DFT results

brownmillerite-type GaMnCa2O5 [Ima2, #46] by DFT (r2SCAN) (remark: the magnetic order is undecided) => maximum atomic magnetic moment μ_max 3.29 μ_B, magnetic polarization J 0.42 T, abs(P(EF)) 100 %, min(E_non-FM) − EFM 9 meV per magnetic atom
Ba7YbO16 [Cm, #8] by PBE0 (remark: the magnetic order is undecided) => maximum atomic magnetic moment μ_max 0.98 μ_B, magnetic polarization J 0.06 T, min(E_non-FM) − EFM 0.0 meV per magnetic atom
MoPuC2 [Pnma, #62] by DFT (r2SCAN) => maximum atomic magnetic moment μ_max 3.92 μ_B, magnetic polarization J 0.00 T, abs(P(EF)) 0.00 %, min(E_non-FM) − EFM -60 meV per magnetic atom
4H(b)-tantalum(IV) selenide by r2SCAN+rVV10 => maximum atomic magnetic moment μ_max 0.33 μ_B, magnetic polarization J 0.00 T, abs(P(EF)) 0.00 %, min(E_non-FM) − EFM -20 meV per magnetic atom
TlCu2Gd2 [P4/mbm, #127] by DFT (r2SCAN) => maximum atomic magnetic moment μ_max 7.18 μ_B, magnetic polarization J 1.64 T, abs(P(EF)) 3 %, min(E_non-FM) − EFM 16 meV per magnetic atom
MnBa15P48 [P1, #1] by r2SCAN+rVV10 (remark: the magnetic order is undecided) => maximum atomic magnetic moment μ_max 4.30 μ_B, magnetic polarization J 0.04 T, min(E_non-FM) − EFM 0.0 meV per magnetic atom
Mn2Fe3W(PO4)6 [R3] by r2SCAN+U => maximum atomic magnetic moment μ_max 4.33 μ_B, magnetic polarization J 0.10 T, min(E_non-FM) − EFM -17 meV per magnetic atom
InY2 [P63/mmc, #194] by DFT (r2SCAN) (remark: the magnetic order is undecided) => maximum atomic magnetic moment μ_max 0.34 μ_B, magnetic polarization J 0.00 T, abs(P(EF)) 0.00 %, min(E_non-FM) − EFM -2 meV per magnetic atom
GeVO5P [P-1, #2] by r2SCAN+U => maximum atomic magnetic moment μ_max 1.54 μ_B, magnetic polarization J 0.00 T, min(E_non-FM) − EFM -1 meV per magnetic atom
CoAs2O6 [P-31m, #162] by r2SCANh => maximum atomic magnetic moment μ_max 2.67 μ_B, magnetic polarization J 0.00 T, min(E_non-FM) − EFM -8 meV per magnetic atom; vs experimental value: ordered moment = 2.66 μB (for Co, low-temperature neutron powder diffraction)
Al4Gd3SmO12 [Pm, #6] by DFT (r2SCAN) (remark: 4f moments left out; the magnetic order is undecided) => maximum atomic magnetic moment μ_max 6.87 μ_B, magnetic polarization J 0.39 T, min(E_non-FM) − EFM -2 meV per magnetic atom
CrNi14Ga [P4/mmm] by DFT (r2SCAN) => maximum atomic magnetic moment μ_max 2.63 μ_B, magnetic polarization J 0.35 T, abs(P(EF)) 70 %, min(E_non-FM) − EFM -8 meV per magnetic atom
SrZr63 [Im-3m] by DFT (r2SCAN) (remark: the magnetic order is undecided) => maximum atomic magnetic moment μ_max 0.30 μ_B, magnetic polarization J 0.01 T, abs(P(EF)) 12 %, min(E_non-FM) − EFM -3 meV per magnetic atom
Sn7AgGe16O48 [C2, #5] by DFT (r2SCAN) (remark: the magnetic order is undecided) => maximum atomic magnetic moment μ_max 0.33 μ_B, magnetic polarization J 0.01 T, min(E_non-FM) − EFM 0.0 meV per magnetic atom
AlGa14CuO24 [P1, #1] by DFT (r2SCAN) (remark: the magnetic order is undecided) => maximum atomic magnetic moment μ_max 1.05 μ_B, magnetic polarization J 0.06 T, min(E_non-FM) − EFM 0.0 meV per magnetic atom
Y16Ru15SbO48 [P-1] by DFT (r2SCAN) (remark: the magnetic order is undecided) => maximum atomic magnetic moment μ_max 0.57 μ_B, magnetic polarization J 0.16 T, abs(P(EF)) 100 %, min(E_non-FM) − EFM 2 meV per magnetic atom
Ru4VSi3 [P4/mmm, #123] by DFT (r2SCAN) => maximum atomic magnetic moment μ_max 1.11 μ_B, magnetic polarization J 0.00 T, abs(P(EF)) 0.00 %, min(E_non-FM) − EFM -10 meV per magnetic atom
IrSr2O5 [Pnma, #62] by DFT (r2SCAN) => maximum atomic magnetic moment μ_max 1.03 μ_B, magnetic polarization J 0.00 T, min(E_non-FM) − EFM -53 meV per magnetic atom
TaMnO4 [I41md, #109] by DFT (r2SCAN) => maximum atomic magnetic moment μ_max 3.32 μ_B, magnetic polarization J 0.70 T, min(E_non-FM) − EFM 11 meV per magnetic atom
Cr8Mg3SbF48 [P-1, #2] by r2SCAN+U+rVV10 (remark: the magnetic order is undecided) => maximum atomic magnetic moment μ_max 1.32 μ_B, magnetic polarization J 0.18 T, abs(P(EF)) 100 %, min(E_non-FM) − EFM 1 meV per magnetic atom
Zn2Mn [I41/amd, #141] by DFT (r2SCAN) => maximum atomic magnetic moment μ_max 3.55 μ_B, magnetic polarization J 0.00 T, abs(P(EF)) 0.00 %, min(E_non-FM) − EFM -10 meV per magnetic atom
GaCoFeV [F-43m, #216] by DFT (r2SCAN) => maximum atomic magnetic moment μ_max 1.79 μ_B, magnetic polarization J 0.00 T, abs(P(EF)) 0.00 %
MnYSi2 [Cmcm, #63] by r2SCAN+rVV10 (remark: the magnetic order is undecided) => maximum atomic magnetic moment μ_max 2.26 μ_B, magnetic polarization J 0.00 T, abs(P(EF)) 0.00 %, min(E_non-FM) − EFM -0.3 meV per magnetic atom
TaYGe [P4/nmm, #129] by r2SCAN+rVV10 => maximum atomic magnetic moment μ_max 0.22 μ_B, magnetic polarization J 0.12 T, abs(P(EF)) 28 %, min(E_non-FM) − EFM 10 meV per magnetic atom